Simulation summary

[DFT (PBEsol)] MgZnS2 [P-4m2]: ΔE relative to R3m = -3.67 meV/atom
[r2SCAN+D3(BJ)] rhombohedral GePTe3 [No. 148], biaxial ε_∥ = -3%, (0001) plane (remark: doubtful: it relaxed to a cell whose proportions differ from the given one's by over 8%): volume = 31 Å3/atom
[DFT (LDA)] trigonal CaBeZn2S4 [No. 156]: m_e* = 0.28 mₑ
[DFT (PBEsol)] rhombohedral Ag3AuTe2 [No. 155]: elastic constant C44 = -0.12 GPa
[hybrid DFT (HSE06)] Ni2In-type MnCoGe, uniaxially strained by +3% along [11-20]: density of states within about 0.2 eV of the Fermi energy = 0.338 states/eV per atom, spin polarization near the Fermi level = -23.07 %, highest spin moment of any atom = 3.988 Bohr magnetons, strain energy per atom = 7.385 meV/atom, uniaxial stress σ (positive in tension) = 5.770 GPa [lab value: MnCoGe (hexagonal Ni2In-type, P63/mmc): ordered moment 2.4 μB (for Mn, NMR)]
[DFT (r2SCAN)] PbHgBe2Te4 [P3m1]: volume = 30 Å3/atom
[rigid-ion Morse (force field)] alpha-SrSiO3, under biaxial strain of +3.6% in the (001) plane, other dimensions fixed: strain energy per atom = 12.95 meV/atom, average in-plane stress (tensile positive) = 3.390 GPa
[DFT (PBEsol)] monoclinic Ag4SrPbO4 [No. 5]: one-third of the trace of the high-frequency dielectric tensor = 7.203, n_∞ (orientational average) = 2.684
[DFT (PBEsol)] cubic Hf2MoPt [No. 225]: compression modulus = 196 GPa
[HSE12s] ScCd2 [P6/mmm], on the lattice of ScZn2: density of states within about 0.2 eV of the Fermi energy = 0.474 states/eV per atom, mean magnitude of the group velocity on the Fermi surface = 6.369 10⁵ m/s
[DFT (r2SCAN)] cubic Ba2VSbO6 [No. 225] (remark: doubtful: the run may have ended in a false, metastable or unconverged electronic or spin state): density of states within about 0.2 eV of the Fermi energy = 0.545 states/eV per atom
[DFT (r2SCAN)] rhombohedral InAlN2 [No. 166]: volume = 10 Å3/atom
[DFT (PBEsol)] cubic LuZr3N4 [No. 221]: ν_VRH = 0.224, longitudinal wave speed c_L in a polycrystal = 7.400 km/s, shear sound speed (polycrystalline) = 4.413 km/s, θ_D from elastic constants = 634.6 K
[optB86b-vdW] monoclinic Sc2MoAlGa2 [No. 12] (remark: doubtful: it includes the strain energy of another functional's geometry): formation energy from the elements = -0.5 eV atom⁻¹
[PET-OMAD-S+D3(BJ) (machine-learned potential)] trigonal W3MoS3Se5 [No. 156], biaxial ε_∥ = -2%, (0001) plane: volume = 17 Å3/atom
[hybrid DFT (HSE06)] hexagonal diamond Si, biaxial ε_∥ = +2%, (11-20) plane: lattice parameter a = 3.881 Å, lattice parameter c = 6.456 Å, mass density = 2.248 g/cc, mean NN distance = 2.365 Å, shortest Si–X distance (X in the first shell) = 2.365 Å, largest Si–ligand distance in the first coordination shell = 2.407 Å [lab value: unstrained Si (diamond type, Fd-3m): density 2.33 g/cm³; unstrained Si (δ-Si, α-La type, P63/mmc): a = 3.8, c = 6.28 Å (decompressed from β-Si)]